Formula & Space group & Case & Method & Remark & Volume [Å³ per atom] & measured \\
\hline
Sc$_{3}$AsSeS & Imm2 & - & DFT-r2SCAN & - & 19.5 & - \\
SiGe$_{7}$ & P$\bar{4}$m2 & 3 GPa & GFN1-xTB (tight binding) & - & 23.1 & - \\
FeN$_{3}$O$_{3}$Br & P6$_{3}$mc & 3 GPa & r2SCAN+rVV10 & - & 14.8 & - \\
Ti4CrN4 & I4/m & - & HISS & doubtful & 10.2 & - \\
Ga$_{4}$AlAs$_{5}$ & I$\bar{4}$ & ε$_{biax}$ = +1% in the (001) plane & DFT-PBEsol & - & 23.2 & - \\
tetragonal CaTiO$_{3}$ & - & uniaxial strain ε = +1.5% along [110] & DFT-HSE06 & - & 11.2 & unstrained CaTiO3 (I4/mcm): volume 11.76 Å³/atom (298 K, diffraction) \\
BaRhO6I & P312 & at 15 GPa & DFT-PBEsol & doubtful: two programs disagree under PBEsol & 13.7 & - \\
RuPt$_{2}$AgIr$_{4}$ & R$\bar{3}$m & - & MACE-MPA-0 (machine-learned potential) & - & 16.0 & - \\
Zn$_{2}$HgS$_{2}$Te & I$\bar{4}$m2 & 6 GPa & MACE-MPA-0+D3(BJ) (machine-learned potential) & - & 22.5 & - \\
Ti$_{5}$Ni$_{3}$Pd$_{3}$Al & Imm2 & 3 GPa & DFT-PBEsol & - & 13.6 & - \\
L21 ZrCo$_{2}$Ga & - & ε$_{biax}$ = -1% in the (001) plane & rMS-RPBEl & - & 13.6 & - \\
Mn & P6$_{3}$/mmc & - & PET-OMAD-S (machine-learned potential) & - & 10.3 & Mn (I-43m): volume 12.20 Å³/atom (diffraction) \\
Mg$_{3}$S$_{2}$Te & P6$_{3}$mc & - & DFT-PBEsol & - & 25.7 & - \\
AgPbI3 & Cmcm & - & DFT-r2SCAN & - & 36.9 & - \\
Ga$_{5}$Al$_{3}$Se$_{5}$S$_{3}$ & P3m1 & uniaxial strain ε = -0.75% along [1$\bar{1}$00] & rev-vdW-DF2 & - & 23.7 & - \\
Co$_{3}$RuNi$_{4}$Si$_{4}$ & P$\bar{1}$ & ε$_{biax}$ = -1% in the (100) plane & MACE-MPA-0 (machine-learned potential) & - & 11.1 & - \\
C$_{14}$H$_{12}$Br$_{4}$ & P$\bar{1}$ & 0.5 GPa & HSE06+D3 & - & 12.1 & C14H12Br4 (P-1) at ambient pressure: volume 12.28 Å³/atom (100 K, diffraction) \\
MnFe$_{4}$ & C2/m & ε$_{biax}$ = +2.4% in the (001) plane & MEAM (force field) & - & 12.2 & - \\
cubic CsPbBr3 & Pm-3m & - & DFT-r2SCAN & - & 41.8 & volume 40.45 Å³/atom (diffraction) \\
WInO$_{4}$ & P$\bar{3}$m1 & - & DFT-PBEsol & - & 18.2 & - \\
Ti$_{2}$VSe$_{6}$ & C2/m & - & rev-vdW-DF2 & - & 21.5 & - \\
Cu$_{3}$Ga & Fm$\bar{3}$m & - & AM05 & - & 12.1 & - \\
Mn$_{3}$Fe$_{2}$Co$_{2}$ & Fmmm & uniaxial strain ε = +0.8% along [001] & DFT-PBEsol & - & 10.7 & - \\
CaBaP$_{2}$Te$_{3}$Se$_{3}$ & P1 & - & rev-vdW-DF2 & - & 30.1 & - \\
diamond cubic Sn & - & - & MS0 & - & 34.9 & volume 34.19 Å³/atom (diffraction) \\
2H-TaS$_{2}$ & - & - & rVV10 & - & 20.1 & volume 19.18 Å³/atom (diffraction) \\
Ta$_{2}$Nb$_{2}$Cr$_{6}$CoNi & P2/m & - & DFT-PBEsol & - & 13.1 & - \\
Co$_{3}$RuAg$_{6}$Cu$_{6}$ & Pm & - & PET-OMat-S (machine-learned potential) & - & 14.1 & - \\
Lu3ScGe4 & Cm & -2% biaxial strain in the (010) plane & DFT-r2SCAN & - & 19.9 & - \\
Pd$_{2}$Cu$_{13}$ & P$\bar{1}$ & ε$_{biax}$ = +3% in the (001) plane & MEAM (force field) & - & 12.2 & - \\
CIF$_{3}$ & Cmc2$_{1}$ & ε$_{biax}$ = -0.75% in the (010) plane & HSE06+D3 & - & 21.2 & - \\
Mo2O2ICl7 & P1 & at 0.5 GPa & r2SCAN+rVV10 & - & 23.4 & - \\